First-principles data

[DFT-HSE06] rhombohedral Li2NaP (space group R3m): calculated energy band gap = 1.2 eV
[DD-PBE0] monoclinic Sc3Cd3As3SeS2 (space group Cm): calculated energy band gap = 2.3 eV
[vdW-DF2] CuGe2P3 (space group Imm2), on the lattice of CuSi2P3: calculated energy band gap = 0.0 eV [expt.: unstrained CuGe2P3 (phase not stated): band gap = 0.9 eV (298 K)]
[DD-RSH-CAM] orthorhombic HRhS2 (space group Pmn2_1), under biaxial strain of +1% in the (010) plane: calculated energy band gap = 1.5 eV
[WC] tetragonal PtSrAs (space group I4_1md): calculated energy band gap = 0.0 eV [expt.: PtSrAs (P63/mmc): band gap = 0 eV (a metal, no gap)]
[DFT-PBEsol] orthorhombic RhAg2Ru3Mo2 (space group Amm2): calculated energy band gap = 0.0 eV
[LDA (VWN)] 2H-TaS2 (space group P63/mmc), +1.5% uniaxial strain along [11-20]: calculated energy band gap = 0.0 eV
[HSEsol] monoclinic Zn2Hg2STe3 (space group Pm), under an applied pressure of 2 GPa: calculated energy band gap = 0.2 eV
[r2SCAN+rVV10] monoclinic GaInCu2Se2Te2 (space group C2): calculated energy band gap = 0.4 eV
[rVV10] monoclinic HfAg2Br5Cl (space group Cm): calculated energy band gap = 1.9 eV
[r2SCAN+D3(BJ)] La2GaSbTe6 (space group Cm), on the lattice of La2InSbTe6: calculated energy band gap = 0.3 eV
[DFT-HSE06] W5Mo (space group P4/mmm), on the lattice of Nb5Mo: calculated energy band gap = 0.0 eV
[DFT-HSE06] zircon-type yttrium arsenate (space group I4_1/amd): calculated energy band gap = 6.0 eV
[DFT-HSE06] monoclinic AlZnLa (space group C2/m), lattice fixed to that of LaNiAl: calculated energy band gap = 0.0 eV
[DFT-r2SCAN] trigonal Dy2O2Se (space group P-3m1): calculated energy band gap = 0.0 eV
[SCAN+rVV10] tetragonal LiScBa2O4 (space group P4/mmm): calculated energy band gap = 2.2 eV
[r2SCAN+rVV10] YMoSn (space group P4/nmm): calculated energy band gap = 0.0 eV
[DFT-r2SCAN] monoclinic TiGe3Te8 (space group P2): calculated energy band gap = 0.0 eV
[DFT-HSE06] trigonal GaScN2 (space group P3m1), uniaxially strained by -4.5% along [1-100], zero transverse strain: calculated energy band gap = 3.7 eV
[DFT-r2SCAN] monoclinic TeOBr2I2 (space group C2/m), lattice fixed to that of WOBr2I2: calculated energy band gap = 0.0 eV
[DFT-r2SCAN] trigonal Ag2Ni3Mg (space group P-3m1), lattice fixed to that of MgPd3Ag2: calculated energy band gap = 0.0 eV
[DFT-r2SCAN] cubic InCuPdHf (space group F-43m): calculated energy band gap = 0.0 eV
[mBEEF] Ag2Al2STeSe2 (space group C2): calculated energy band gap = 2.0 eV
[DFT-HSE06] tetragonal ErMg2 (space group I4_1/amd): calculated energy band gap = 0.0 eV
[DFT-HSE06] orthorhombic IrLa2 (space group Pnnm) (remark: doubtful): calculated energy band gap = 0.0 eV
[DFT-r2SCAN] InAg2Sb (space group R-3m): calculated energy band gap = 0.0 eV
[vdW-DF2] orthorhombic gallium selenide (space group Pnnm): calculated energy band gap = 1.0 eV [expt.: GaSe (layered): band gap = 2.05 eV (300 K, direct)]
[DFT (LDA)] hexagonal AlAu (space group P6_3/mmc): calculated energy band gap = 0.0 eV [expt.: AlAu (monoclinic B31, P21/m): band gap = 0 eV (metallic, no gap)]
[r2SCAN+SOC] rhombohedral GaNiMgSr (space group R3m): calculated energy band gap = 0.0 eV
[rVV10] Ba2ScAsS2O4 (space group I4/mmm): calculated energy band gap = 1.0 eV
[DFT (LDA)] Rh2Sn3Pb (space group Fmm2), at 6 GPa: calculated energy band gap = 0.0 eV
[DFT-HSE06] rhombohedral IGZO (space group R3m), +0.75% uniaxial deformation along [1-100]: calculated energy band gap = 3.0 eV [expt.: unstrained InGaZnO4 (phase not stated): band gap = 3.4 eV]